First-principles data

r2SCAN0 predicts that tetragonal Ba<sub>9</sub>SrTi<sub>10</sub>O<sub>30</sub> (barium strontium titanium oxide) [P4] (remark: of the electrons alone, at long wavelengths) has a refractive index of 2.18 and a birefringence of 0.0890.

HSE06 predicts that hexagonal AlCe<sub>3</sub> has an energy of formation of -0.30 eV per atom. Experiment gives it a formation enthalpy of -22 kcal/mol (298 K).

B3LYP predicts that scheelite-type calcium molybdate [I4<sub>1</sub>/a] has an electronic permittivity of 3.46.

HSEsol gives rhombohedral antimony(III) telluride (remark: the highest polar mode's) a TO phonon at Γ of 161 cm⁻¹.

BLYP predicts that monoclinic Tl<sub>3</sub>CuNb<sub>2</sub>Se<sub>12</sub> (thallium copper niobium selenide) [P2<sub>1</sub>/c] (remark: it relaxed far from the starting structure) has a volume of 35.6 Å³ per atom. In experiments on it, the volume is 26.09 Å³/atom (175 K, diffraction).

MS2 predicts that half-Heusler CoSbZr [F-43m] has a bulk modulus of 147 GPa. Measurements on it find a bulk modulus of 135 GPa.

HSE06+D3 gives ZnSO4·7H2O [P212121] a computed band gap of 6.92 eV.

HSE06+D3 predicts that monoclinic WO2 [P21/c] has a lattice constant a of 5.503 Å, a lattice constant b of 4.895 Å, a lattice constant c of 5.630 Å and a cell angle β of 120.95 degrees. Measurements on it find a = 4.86, c = 2.77 Å (distorted rutile, rutile-type subcell of distorted form, on the paper's own axes).

BLYP gives oldhamite (calcium sulphide) an electronic permittivity of 4.80.

revPBE gives orthorhombic Mg-Cu compound Mg<sub>2</sub>Cu [Fddd] a volume of 18.7 Å³ per atom. When it is measured, the volume is 18.22 Å³/atom (diffraction).

PET-MAD (a learned potential that was trained on r2SCAN), at its own relaxed structure and not DFT's predicts that antifluorite potassium sulphide has an energy of formation of -1.28 eV per atom. Experimentally, it has a formation enthalpy of -380.6 kJ/mol (powder, 298.15 K, National Bureau of Standards selected value from evaluated thermochemical measurements).

HSEsol predicts that tetragonal LaCuOS (lanthanum copper oxysulfide) [P4/nmm] has an energy of formation of -2.28 eV per atom.

revTPSS predicts that theta-Al<sub>13</sub>Fe<sub>4</sub> has a lattice constant a of 15.317 Å, a lattice constant b of 7.953 Å, a lattice constant c of 12.320 Å and a cell angle β of 107.67 degrees. Measurements on it find a = 15.495, b = 8.084, c = 12.491 Å (monoclinic, powder XRD, on the paper's own axes).

optB88-vdW predicts that benitoite-type BaO<sub>9</sub>Si<sub>3</sub>Ti has an elastic constant C33 of 210 GPa, an elastic constant C44 of 54.9 GPa and an elastic constant C66 of 59.6 GPa.

PBEsol gives monoclinic BiCdClO<sub>2</sub> [P2<sub>1</sub>/m] an energy of formation of -1.24 eV per atom.

MS2 predicts that cubic Laves phase Ir<sub>2</sub>La has a volume of 18.5 Å³ per atom. Experimentally, it has a volume of 18.92 Å³/atom (diffraction).